Formula & Space group & Case & Method & Remark & Result & measured \\
\hline
cubic intermetallic PdIn & Pm$\bar{3}$m & +1.6% uniaxial strain along [110], other dimensions held & r²SCAN & - & near-Fermi-level density of states (DOS, window half-width ≈ 0.2 eV) 0.318 states/eV per atom; mean Fermi speed 10.96 10⁵ m/s; ΔE vs. the undeformed cell 2.237 meV per atom; applied uniaxial stress (σ > 0 for tension) 2.779 GPa & - \\
RbKAgP & P21/m & - & N12 & doubtful & harmonic average of the effective mass of holes over crystal directions 2.518 m0 & - \\
trigonal Cd$_2$O$_4$Si & P$\bar{3}$m1 & on the lattice of Zn2SiO4 & HSE & - & theoretical direct band gap 4.132 eV & - \\
orthorhombic Br$_2$ClF$_4$IRb$_4$ & Amm2 & - & HSE & - & theoretical E$_g$ 3.44 eV & - \\
BaScZn & P4/mmm & - & LDA & - & near-Fermi-level density of states (DOS, window half-width ≈ 0.2 eV) 1.299 states/eV per atom & - \\
Rb2Cu2SSe & Amm2 & - & GGA-PBEsol & without LO-TO splitting & highest phonon wavenumber at q = 0 (without LO–TO splitting) 413 cm⁻¹ & - \\
MoAlB4 & P6/mmm & -2.4% uniaxial strain along [1-100] & PBEsol+DMFT & - & largest lasting magnetic moment of any d shell in the paramagnetic regime 0.129 Bohr magnetons; largest instantaneous d-shell magnetic moment 1.709 Bohr magnetons; mass enhancement m*/m 1.079 & - \\
tetragonal intermetallic HfTiMo$_2$ & P4/mmm & - & HSE & - & near-Fermi-level density of states (DOS, window half-width ≈ 0.2 eV) 1.019 states/eV per atom; mean Fermi speed 4.611 10⁵ m/s & - \\
In4C3 & R-3m & - & LDA & - & atomic volume 16.4 Å3/atom & - \\
HfTiOS & R3m & - & r²SCAN+rVV10 & - & near-Fermi-level density of states (DOS, window half-width ≈ 0.2 eV) 0.453 states/eV per atom; mean Fermi speed 3.908 10⁵ m/s; polarization-averaged intraband plasma energy 4.424 eV; free-carrier plasma energy in the ab plane 4.829 eV; bare c-axis plasma frequency ω$_p$,c 3.475 eV; ρ$_{0λ}$ averaged over transport directions 13.06 10⁻¹⁶ Ω m² & - \\
Zr6Al2GaC3 & C2/m & -3% biaxial strain in the (001) plane & MS0 & - & near-Fermi-level density of states (DOS, window half-width ≈ 0.4 eV) 0.384 states/eV per atom & - \\
rhombohedral strontium gold germanide (Sr$_2$Au$_3$Ge) & R$\bar{3}$m & -0.75% biaxial strain in the (0001) plane & GGA-PBEsol & - & minimum optical phonon frequency ω$_{min}$ at the Γ point (imaginary modes negative) 42.55 cm⁻¹ & - \\
rhombohedral intermetallic BaCu$_3$ & R$\bar{3}$m & on the lattice of BaPt3 & GGA-PBEsol & - & c-axis resistivity–mean free path product 34.27 10⁻¹⁶ Ω m² & - \\
trigonal intermetallic TiNbNi$_2$Zn$_2$ & P$\bar{3}$m1 & - & SevenNet-0 (machine-learned potential) & - & atomic volume 13.9 Å3/atom & - \\
A15 AuNb$_3$ & - & - & HSE & - & minimum optical phonon frequency ω$_{min}$ at the Γ point (imaginary modes negative) 71.50 cm⁻¹ & - \\
rhombohedral AlAsBSb & R3m & - & HSEsol & - & theoretical E$_g$ 0.00 eV & - \\
rhombohedral CdF$_6$Si & R$\bar{3}$ & - & r²SCAN+D4+SOC & - & conduction-band effective mass 0.60 m0 & - \\
Sc2InAlN4 & R-3m & -1.5% biaxial strain in the (0001) plane & rMS-RPBEl & - & ΔE vs. the undeformed cell 8.280 meV per atom; ⟨σ$_∥$⟩ (tension positive) -7.686 GPa & - \\
rhombohedral As$_2$Ba$_3$H$_3$Mg$_3$Sb & R3 & - & N12 & doubtful: it includes the strain energy of another functional's geometry & energy relative to the composition-weighted average of BaMgAsH and BaMgSbH in their P3m1 forms 3.929 meV per atom & - \\
tetragonal copper scandium sulfide (CuScS$_2$) & I$\bar{4}$2d & +1.12% shear strain between [001] and [110] & AM05+U & - & theoretical E$_g$ 1.64 eV & unstrained CuScS2 (P3m1): band gap = 2.05 eV (powder, diffuse reflection spectroscopy) \\
tetragonal intermetallic LaIrGa$_3$ & I4mm & - & LAK & - & near-Fermi-level density of states (DOS, window half-width ≈ 0.2 eV) 0.555 states/eV per atom & - \\
graphite (C) & P6$_3$/mmc & +3.6% shear strain between [11-20] and [0001] & rVV10 & - & theoretical E$_g$ 0.00 eV & unstrained C (graphite, P63/mmc): band gap = 0.0 eV (0 K) \\
Hf2SSe2Te & P3m1 & on the lattice of Ge2SSe2Te & r²SCAN+rVV10 & - & minimum optical phonon frequency ω$_{min}$ at the Γ point (imaginary modes negative) 25.79 cm⁻¹ & - \\
tetragonal tungsten molybdenum silicide (WMoSi$_4$) & P4/mmm & - & HISS & - & atomic volume 13.1 Å3/atom & - \\
monoclinic SSc$_4$Se$_5$ & C2/m & - & HSE & doubtful & theoretical E$_g$ 0.41 eV & - \\
orthorhombic Hf$_2$O$_8$SiTi & Cmm2 & - & r²SCAN & - & mass density 7.224 g cm⁻³; average nearest-neighbor distance 1.892 angstrom; cell length a 6.491 angstrom; lattice constant b 6.544 angstrom; c lattice constant 6.071 angstrom; average distance from the Ti site to its 6 nearest neighbors 1.972 angstrom & - \\
orthorhombic potassium yttrium lutetium fluoride (KYLuF$_7$) & Amm2 & - & r²SCAN & - & formation energy per atom -4.15 eV atom⁻¹ & - \\
tetragonal copper zinc bromide (Cu$_2$ZnBr$_4$) & I$\bar{4}$2m & - & r²SCAN & - & conduction-band effective mass 0.27 m0 & - \\
Cd3Al3SbAs2Se3 & Cm & - & LDA & - & harmonic average of the effective mass of holes over crystal directions 0.186 m0 & - \\
tetragonal potassium strontium tin telluride (K$_2$SrSnTe$_4$) & I$\bar{4}$2m & +1.5% uniaxial strain along [100] & r²SCAN & - & minimum optical phonon frequency ω$_{min}$ at the Γ point (imaginary modes negative) 48.65 cm⁻¹; mean high-frequency relative permittivity 5.857; static refractive index n(0) averaged over directions 2.420 & - \\
TeO3 & P6322 & - & SG4 & - & energy relative to the R$\bar{3}$c phase 70.40 meV per atom & - \\
Cu2HgSnS4 & I-42m & -1% uniaxial strain along [110] & PET-OMat-S (machine-learned potential) & - & minimum optical phonon frequency ω$_{min}$ at the Γ point (imaginary modes negative) 43.81 cm⁻¹ & - \\